We ran a learned potential, on slabs that it relaxed and DFT didn't on CsCdGa3Sn4Te4 (P-3m1) and found that its ⟨γ⟩_Wulff (MLIP-relaxed slabs, not DFT-relaxed) is 0.35 J m⁻², its Wulff area fraction of the main facet family from slabs relaxed with a machine-learning potential but not with DFT is 40 %, its flatness of the Wulff construction from slabs optimized with a machine-learned interatomic potential and not with DFT is 1.82, its elongation of the Wulff polyhedron based on surface slabs relaxed by a machine-learned force field instead of DFT is 1 and its ECS sphericity from MLFF-relaxed slabs without DFT relaxation is 0.89.

We ran r²SCAN on FeRu2Al3 (Cmmm) and found that its density is 7.12 g cm⁻³, its energy relative to the most stable decomposition products is 34 meV/atom, its cohesion energy is 5.28 eV per atom and its DOS at EF is 0.30 per eV per atom.

When Mg2Ti3N2 (R-3m) is calculated with r²SCAN, the bulk elastic modulus is 108 GPa.

When Mg3ZnIn8S16 (P2/m) is calculated with r²SCAN+rVV10, the density is 4.26 g cm⁻³, the energy relative to the most stable decomposition products is 19 meV/atom and the cohesion energy is 3.75 eV per atom.

When NiSe (R3m) is calculated with r²SCAN, the enthalpy of formation is -0.33 eV per atom. Measurements on NiSe (phase not stated) find a formation enthalpy of -14.1 kcal/mol (298 K).

When Si5O4N4 (Pmc21) is calculated with GGA-PBEsol, the density is 2.75 g cm⁻³ and the energy relative to the most stable decomposition products is 5 meV/atom.

When K2Y2PtTiO8 (P21) is calculated with GGA-PBEsol, the bulk elastic modulus is 102 GPa.

When Ir3S8 (R-3) is calculated with r²SCAN, the enthalpy of formation is -0.44 eV per atom.

When Th2HfTe6 (R-3) is calculated with r²SCAN+D4, the bulk elastic modulus is 21 GPa.

We ran HSE on Cu2MgSiSe4 (Pmn21) and found that its calculated bandgap is 2.10 eV.

When ZrTa2C3 (C2/m) is calculated with r²SCAN, the cell volume per atom is 11.7 A^3/atom.

We ran r²SCAN+D4 on Y3SiTe6 (C2/m) and found that its density is 4.99 g cm⁻³ and its energy relative to the most stable decomposition products is 133 meV/atom.

When the (201) surface of Be3GeTe5 (P1) is calculated with r²SCAN+rVV10 (remark: may be polar), the γ_surf is 0.57 J m⁻².

When Tl2Nb3HS6 (P63/mcm) is calculated with r²SCAN, the G is 29 GPa and the Young's modulus (Y) is 74 GPa.

When Pt3AlGeSi(001) (P21/c) is calculated with r²SCAN, the electron work function is 4.37 eV.

When HgZn2Be2S5 (Cmc21) is calculated with r²SCAN+rVV10, the net magnetization is 0.00 Bohr magnetons per atom.

We ran the study of a defect (r²SCAN+rVV10, against HSE06's band edges) on interstitial H in HgBe2Te3 (Pmn21) and found that its mid-gap defect formation energy in the most favourable chemical-potential limit is 1.19 eV.

When ZrSe2(0001) (P63/mmc) is calculated with r²SCAN, the valence band maximum below the vacuum level is 4.56 eV. Measurements on ZrSe2 (P-3m1) find an ionisation energy of 6.12 eV (single crystal, (001) face, photoemission).

When MgCo2Zn (I4/mmm) is calculated with r²SCAN, the enthalpy of formation is 0.10 eV per atom.

We ran r²SCAN on Mn2TiN3 (I4/mmm) and found that its calculated bandgap is 0.00 eV.

When Nb(SeO3)F3 (P3) is calculated with r²SCAN+rVV10, the density is 4.08 g cm⁻³, the energy relative to the most stable decomposition products is -1 meV/atom and the cohesion energy is 4.90 eV per atom.

When CaCoPt4AuSn (P4/mmm) is calculated with r²SCAN, the largest site-resolved magnetic moment is 2.07 μB, the saturation magnetisation μ_0M_s is 0.00 T, the magnitude of the spin polarization at the Fermi level is 0.00 % and the energy by which FM order is favored over the best competing order is -39 meV per magnetic atom.

When In2Zr6As3S6 (P63/m) is calculated with r²SCAN, the enthalpy of formation is -1.37 eV per atom.

When SbTe2 (P-3m1) is calculated with r²SCAN+D4, the net magnetization is 0.00 Bohr magnetons per atom.